Calculated properties

Within BEEF-vdW, TbPdTl [P6̄2m, no. 189] is found to have a volume of 23.2 A^3/atom. In experiments on it, the volume is 21.80 Å³/atom (diffraction). Rh₃S₈ [R3̄, no. 148] was studied in r2SCAN, where its volume equals 16.7 A^3/atom.